Simulation summary

Formula	Space group	Case	observed	Method	Remark	Result
TaTiN2	P-6	-	-	rev-vdW-DF2	-	electronic density of states near the Fermi level (within about 0.4 eV) 0.364 states/eV per atom
La3Ni2B2N3	I4/mmm	-1.2% biaxial strain parallel to (001)	-	MACE-MPA-0 (machine-learned potential)	-	strain energy 2.739 meV/atom; ⟨σ∥⟩ (tension positive) -2.620 GPa
GaAl2P3	P3m1	-	-	r²SCAN	-	atomic volume 20.4 Å³/atom
MgCo6Ge6	P6/mmm	-	-	GGA-PBE	doubtful: it includes the strain energy of another functional's geometry	ΔHf -0.22 eV per atom
PtNiGeSi	Pm	pressure: 5 GPa	-	GGA-PBEsol	-	electronic density of states near the Fermi level (within about 0.2 eV) 0.256 states/eV per atom
AgCuAl2	P4/mmm	-	-	MACE-MPA-0 (machine-learned potential)	-	atomic volume 15.0 Å³/atom
Li2FeSe3	Cm	-	-	GGA-PBEsol	-	electronic density of states near the Fermi level (within about 0.4 eV) 0.511 states/eV per atom
Sc5GaN6	C2/m	-	-	GGA-PBEsol	-	bulk elastic modulus 213 GPa
monostrontium ruthenate	I4/mcm	uniaxial strain ∥ [100]: +2.4%, transverse dimensions constant	unstrained SrRuO3 (Pnma): ordered moment 1.4 μB (for Ru, neutron powder diffraction)	AM05	-	electronic density of states near the Fermi level (within about 0.2 eV) 0.602 states/eV per atom; spin polarization near the Fermi level -17.67 %; max. atomic spin moment ms 1.073 μ_B
Nb2W5	C2/m	+1% [100] uniaxial strain	-	r²SCAN	-	atomic volume 16.4 Å³/atom
δ-molybdenum mononitride	P63mc	-4.5% [0001] uniaxial strain	unstrained MoN (P63mc): volume 10.01 Å³/atom (diffraction)	r²SCAN	-	atomic volume 9.9 Å³/atom
LaMn2Ge2	I4/mmm	-	-	PET-OMat-S (machine-learned potential)	-	atomic volume 18.3 Å³/atom
Li2VNbO6	R-3	-	-	r²SCAN	doubtful	directionally averaged hole effective mass (harmonic mean) 0.847 m_e
Al3As2Sb	Imm2	+2% biaxial strain parallel to (001)	-	HSE06@PBE	-	calculated minimum direct energy gap 1.756 eV
Tl6SiGeF14	Cmmm	pressure: 4.5 GPa	-	r²SCAN	-	calculated minimum direct energy gap 3.792 eV
Hf2ZrVO8	Cmmm	-1.2% biaxial strain in the (001) plane	-	GGA-PBEsol	-	atomic volume 11.6 Å³/atom